Calculated properties

When ScB7N8 (P-6m2) is calculated with PET-OMat-S (machine-learned potential) (remark: doubtful: it includes the strain energy of another functional's geometry), the ΔH$_{f}$ is -0.34 eV atom⁻¹.
When WTaHfC$_{3}$ (C2/c) is calculated with optB88-vdW, the mean atomic volume is 11.4 Å^3/atom.
We ran SevenNet-l3i5 (machine-learned potential) on AlGaNP (Pmc2$_{1}$) (+1.5% equibiaxial strain in (001), other strain components zero) and found that its strain energy is 3.445 meV/atom and its average in-plane stress (tensile positive) is 2.349 GPa.
When hexagonal MoNb<sub>2</sub>CN<sub>2</sub> (P-6m2) is calculated with GGA-PBEsol, the mean atomic volume is 10.6 Å^3/atom.
We ran rev-vdW-DF2 on Sc2Ge3Te6 (R3m) (+2% biaxial strain in the (0001) plane, other dimensions held) and found that its electronic density of states near the Fermi level (within about 0.4 eV) is 0.256 states/eV per atom, its strain energy is 6.350 meV/atom and its average in-plane stress (tensile positive) is 1.757 GPa.
We ran PET-OMat-S (machine-learned potential) on beta-Si$_{3}$N$_{4}$ and found that its mean atomic volume is 10.6 Å^3/atom. Experiment gives it a volume of 10.39 Å³/atom (200 K, diffraction).
We ran GGA-PBEsol on La3Sc3Tl2C2 (P-4m2) and found that its lattice parameter along the a axis is 4.803 Å, its cell length c is 9.817 Å, its calculated density is 7.218 g/cm3, its nearest-neighbor distance averaged over all atoms is 2.555 Å, its min. Tl–1NN distance is 3.238 Å and its maximum distance from Tl to its first-shell neighbors is 3.640 Å.
We ran PET-OMat-S (machine-learned potential) on HfSiC2 (P3m1) (remark: without LO-TO splitting) and found that its ω$_{max}$(Γ) is 822 cm-1.
When Hg2AsBr (P3m1) is calculated with TPSS, the electronic density of states near the Fermi level (within about 0.2 eV) is 0.274 states/eV per atom and the ⟨v$_{F}$⟩ is 6.863 10⁵ m/s.
We ran rev-vdW-DF2 on FeS (Cmme) (lattice fixed to that of FeSe) and found that its nearest-neighbor distance averaged over all atoms is 2.181 Å and its mean S-site bond distance (CN = 4) is 2.181 Å.
We ran GGA-PBEsol on L12 AgAu3 (Pm-3m) (+1.5% biaxial strain in the (001) plane, other dimensions held) and found that its electronic density of states near the Fermi level (within about 0.2 eV) is 0.268 states/eV per atom, its ⟨v$_{F}$⟩ is 9.968 10⁵ m/s, its strain energy is 7.648 meV/atom and its average in-plane stress (tensile positive) is 4.634 GPa.
When Sn$_{2}$ZnNa$_{6}$ (C2/m) ((010)-plane biaxial strain: -2.4%) is calculated with DFT-LDA, the mean atomic volume is 24.7 Å^3/atom. As measured, unstrained Sn2ZnNa6 (C2/m) has a volume of 28.26 Å³/atom (293 K, diffraction).